Computed values

DFT-PBE gives orthorhombic InGaN2 [Pmc2_1] a V/N of 14 Å^3/atom.
MACE-MPA-0 (machine-learned potential) predicts that Cu5Al [P2/m] has a V/N of 12 Å^3/atom.
r²SCAN+D4 gives monoclinic In6TeSe2S3 [Cm] a V/N of 29 Å^3/atom.
Stillinger-Weber (force field) predicts that beta-mercury(II) sulfide has a V/N of 25 Å^3/atom. In experiments on it, the volume is 25.05 Å³/atom (diffraction).
DFT-PBEsol predicts that triclinic K4TiO4 [P-1] has a V/N of 19 Å^3/atom.
CHGNet 0.3.0 (machine-learned potential) gives FeB-type titanium monosilicide a V/N of 15 Å^3/atom.
DFT-PBE gives rock-salt hafnium(IV) carbide [Fm-3m] a V/N of 12 Å^3/atom.
PW91 predicts that trigonal Ru3Al2Si [P-3m1] has a V/N of 13 Å^3/atom.